Computed values

Os5Ru4As6 (R3) by HSE06 -> theoretical bandgap energy 0.00 eV
(10-10)-oriented AuCrTe2 surface (R-3m), 4.6-Å-thick slab by PBEsol -> work function Φ 4.53 eV
LaTaSi3 (P63/mmc), (11-20) surface, 9.3 Å film by PBEsol -> work function Φ 4.39 eV
RbSO2H (C2/m), neutral Rb vacancy (10-fold site), 40-atom cell by LDA -> M_tot per cell 1 μB, largest atomic spin magnetic moment 0.413 μB
TiCu4 (I4/m) by PET-OMAD-S (machine-learned potential) -> Voigt–Reuss–Hill shear modulus 55.00 GPa, VRH Young's modulus 146.1 GPa, elastic stiffness coefficient c11 196.2 GPa, elastic stiffness coefficient c12 108.2 GPa, elastic stiffness coefficient c13 122.7 GPa, elastic stiffness coefficient c33 174.5 GPa
LaCo (P21/m) by LDA -> cell volume per atom 19.8 Å³ per atom
(010)-oriented Hf5Zn surface (Cmmm), 12.9-Å-thick slab by HSE06 (remark: doubtful: it includes the strain energy of another functional's geometry) -> specific surface energy 2.05 J m⁻²
Pd4Al7Co (Amm2), middle one of the dopant pairs by HSEsol (remark: doubtful: it includes the strain energy of another functional's geometry) -> energy change ΔE on forming the pair from isolated defects -0.066 eV
Ge5Si (P-62m) by SevenNet-l3i5 (machine-learned potential) -> cell volume per atom 23.3 Å³ per atom
MgNiSi (Pnma) by MACE-MPA-0 (machine-learned potential) -> cell volume per atom 14.3 Å³ per atom
Mg4As3 (I-43d), V_As[0] center, calculated in a cell of 56 atoms by r2SCAN -> average outward relaxation of the first-neighbor shell around the defect 0.198 Å, max. displacement of host atoms 0.289 Å
Cs2AuAs (Cmcm), V_Cs[0] center, calculated in a cell of 32 atoms by DD-RSH-CAM (remark: doubtful) -> M_tot per cell 1 μB
(10-10)-oriented Pt3Cu surface (R-3m), 3.9-Å-thick slab by N12 -> theoretical bandgap energy 0.00 eV
BaPt2Cd4 (P42/mnm), Li substituting for Cd, 1 in 16 by MACE-MPA-0 (machine-learned potential) -> substitution energy -0.21 eV
(010)-oriented fergusonite GdNbO4 surface, 5.5-Å-thick slab by PBEsol -> theoretical bandgap energy 2.74 eV [measured: GdNbO4 (C2/c): optical gap 4.93 eV (from a fit that allows for excitons, at an unstated temperature, by diffuse reflectance, on a powder)]
(010)-oriented In2PAs surface (Cm), 6.3-Å-thick slab by LDA -> theoretical bandgap energy 0.56 eV